Calculated properties

cubic GePd3 [No. 225]
functional: MS2
mean atomic volume: 14.5 Å3/atom

Mn3IrRhS8 [Cm], at 4 GPa
functional: DFT (PBEsol)
mean atomic volume: 16.3 Å3/atom

MoPt2-type Ni2V
functional: AM05
mean atomic volume: 10.9 Å3/atom
measured: volume = 11.57 Å³/atom (diffraction)

rhombohedral BiNaO6Ti2 [No. 146]
functional: DFT (r2SCAN)
mean atomic volume: 11.7 Å3/atom